Calculated properties

Yb$_3$SbN (Pm-3m, No. 221) was studied in r²SCAN+rVV10, where its density equals 10.24 g/cm³, its energy above competing phases equals -21 meV/atom, its cohesive energy equals 4.24 eV/atom and its states at Fermi level equals 0.83 per eV per atom.
erlichmanite (osmium disulfide) was studied in DFT (r2SCAN) (remark: without LO-TO splitting), where its highest zone-center phonon frequency equals 460 cm⁻¹.
fluorite-type copper dialuminide (compare: mixture) was studied in RPBE, where its volume in RPBE equals 16.51 Å³ per atom and its formation energy in RPBE equals -0.175 eV per atom. Experimentally, CuAl2 (I4/mcm) has a volume of 14.96 Å³/atom (diffraction). Experimentally, CuAl2 (θ, I4/mcm) has a formation enthalpy of -40.2 kJ/mol.
Within DFT (r2SCAN), AlAg$_3$ (Fm-3m, No. 225) is found to have a volume of 16.7 Å³ per atom.
Within r²SCAN+rVV10, RbPS2Cl2 (C2/c) is found to have a highest vibration at Γ, without the longitudinal shift of 713 cm⁻¹.
Within r²SCAN, from the Fermi surface, CaPdIn (Pnma) is found to have a mean plasma frequency of 4.31 eV.
Within DFT (r2SCAN), SbTe$_2$ (P-3m1, No. 164) is found to have a root-mean-square Fermi velocity of 6.98 10⁵ m/s and a mean plasma frequency within the layers in r2SCAN of 4.67 eV.
Within DFT (r2SCAN), CaAsS3 (P21/c) is found to have a density of 2.98 g/cm³, an energy above competing phases of 53 meV/atom and a cohesive energy of 3.78 eV/atom.
ScHfTcPt (F-43m) was studied in DFT (r2SCAN), where its formation energy equals -0.88 eV per atom.
AlOI (Pmmn) was studied in rev-vdW-DF2, where its net magnetic moment equals 0.00 μB per atom.
Au$_2$Pd (Immm, No. 71) was studied in DFT-PBEsol, where its logarithmic mean energy of the phonons that couple equals 12.5 meV and its product of λ and the phonons' mean square energy equals 17 meV².
Within DFT (r2SCAN), Pd$_3$MgCa$_2$ (R-3m, No. 166) is found to have a phonon-limited resistivity at 300 K along the best direction of 6.36 μΩ cm, a ratio of the highest to the lowest resistivity by direction of 1.65, a phonon-limited resistivity at 77 K by Ziman's formula in r2SCAN of 1.62 μΩ cm, a rise of the phonon-limited resistivity with temperature at 300 K in r2SCAN of 0.35 % per K, a Drude lifetime of the electrons at 300 K in r2SCAN of 26.3 fs and a plasma energy in r2SCAN of 4.64 eV.
SrCaCu2 (P-6m2) was studied in r²SCAN+rVV10, where its density equals 3.73 g/cm³, its energy above competing phases equals 12 meV/atom, its cohesive energy equals 3.16 eV/atom and its states at Fermi level equals 0.54 per eV per atom.
erbium disilicate (Er$_2$Si$_2$O$_7$) (C2/m, No. 12) was studied in hybrid DFT (HSE06) (remark: 4f levels left out), where its computed band gap equals 6.71 eV.
Within r²SCAN+rVV10, RbSnIBr2 (P4/mbm) is found to have a mean mass of the heavier carrier of 0.13 mₑ.
Sn$_2$Cs$_3$Br$_9$ (P-3m1, No. 164) was studied in hybrid DFT (HSE06), where its computed band gap equals 0.87 eV.